DFT results

We ran r²SCANh on Zn12CrW11O48 [C2] (spin polarization neglected) and found that its calculated band gap is 2.9 eV.

When BaPt4As6 [C2/c] is calculated with r2SCAN, the calculated band gap is 0.4 eV.

When FeSi4P4 [P1] is calculated with HSE06, the calculated band gap is 1.9 eV. Experiment gives FeSi4P4 (P1) a band gap of 1.18 eV (powder, diffuse reflectance).

We ran G0W0 with spin-orbit coupling on calcite-type GaBO3 [R-3c] and found that its calculated band gap is 7.3 eV.

We ran HSE06 on Ca2MoO5 [C2] and found that its calculated band gap is 4.4 eV.

When Sm2B4O9 [P-1] is calculated with r2SCAN (remark: 4f levels left out), the calculated band gap is 6.0 eV.

We ran r²SCAN+rVV10 on CuCoS2 [R3m] and found that its calculated band gap is 0.2 eV.

When Mn7C3 [Pnma] is calculated with r2SCAN, the calculated band gap is 0.0 eV.

We ran DD-RSH-CAM on MgH2 [Pbca] and found that its calculated band gap is 3.9 eV.

We ran r2SCAN on NiRuCuSi [F-43m] and found that its calculated band gap is 0.0 eV.

We ran PBEsol on Ca7Au(O2)8 [P1] and found that its calculated band gap is 0.0 eV.

When Sr24BiSb7(BO3)8 [P-3m1] is calculated with DD-r²SCANH with spin-orbit coupling, the calculated band gap is 3.2 eV.